{"compound": "orthorhombic ordered YTe0.75Se1.25", "space_group": "Fmm2, #42", "method": "DFT-HSE06", "computed E_gap [eV]": 0.0}
{"compound": "trigonal Cd5HgSe4Te2", "space_group": "P3m1, #156", "system": "under uniaxial strain of +3% in the [11-20] direction", "method": "DFT-r2SCAN", "energy difference ΔE with respect to the unstrained lattice [meV/atom]": 3.254, "longitudinal stress in uniaxial tension (+) or compression (−) [GPa]": 1.106}
{"compound": "trigonal Mg3Mn2HgS6", "space_group": "P3m1, #156", "method": "DFT-HSE06", "remark": "not the ground state", "cell volume per atom [Å³ per atom]": 23}
{"compound": "SrRuO3", "space_group": "I4/mcm", "system": "+2% uniaxial strain along [001], other dimensions held", "method": "r2SCAN+SOC", "average DOS within approximately ±0.2 eV of the Fermi level [states/eV per atom]": 0.268, "largest single-site spin moment (m_max) [μ_B]": 1.449, "maximum on-site orbital magnetic moment (absolute value) [μ_B]": 0.032, "measured": "unstrained SrRuO3 (Pnma): ordered moment = 1.4 μB (for Ru, neutron powder diffraction)"}
{"compound": "orthorhombic LaCo3Pd2", "space_group": "Cmmm, #65", "system": "ε = -3% along [010], all other strain components zero", "method": "HISS", "computed E_gap [eV]": 0.0}
{"compound": "rhombohedral zinc metasilicate (ZnSiO3)", "space_group": "R3c, #161", "method": "evGW@r2SCAN", "computed Eg^dir [eV]": 7.109}
{"compound": "cubic TaNi2In", "space_group": "Fm-3m, #225", "method": "MN12-SX", "average DOS within approximately ±0.2 eV of the Fermi level [states/eV per atom]": 0.324, "mean magnitude of the group velocity on the Fermi surface [10⁵ m/s]": 6.480}
{"compound": "rhombohedral ordered Ge2.5Si0.5N4", "space_group": "R-3m, #166", "method": "LDA (VWN)", "computed E_gap [eV]": 2.1}
{"compound": "rhombohedral Pb4CdSTe4", "space_group": "R-3m, #166", "system": "under uniaxial strain of +3% in the [1-100] direction", "method": "MACE-MPA-0 (machine-learned potential)", "remark": "without LO-TO splitting", "highest optical phonon frequency at Γ [cm^-1]": 208}
{"compound": "3C-SiC", "space_group": "F-43m", "method": "PET-OMAD-S (machine-learned potential)", "S-wave velocity of the polycrystalline material [km/s]": 7.338, "Debye temperature from elastic constants [K]": 1104, "measured": "Debye temperature = 1200 K (3C, quoted as acoustic-phonon Debye temperature, approximate); SiC (phase not stated): transverse speed of sound = 7.27 km/s (approximate)"}
{"compound": "tetragonal ordered Sc0.5Al0.5N", "space_group": "I4_1/amd, #141", "method": "DFT (LDA)", "computed E_gap [eV]": 0.8}
{"compound": "orthorhombic BaSr2CaSe4", "space_group": "Cmmm, #65", "method": "evGW@r2SCAN", "computed E_gap [eV]": 3.8}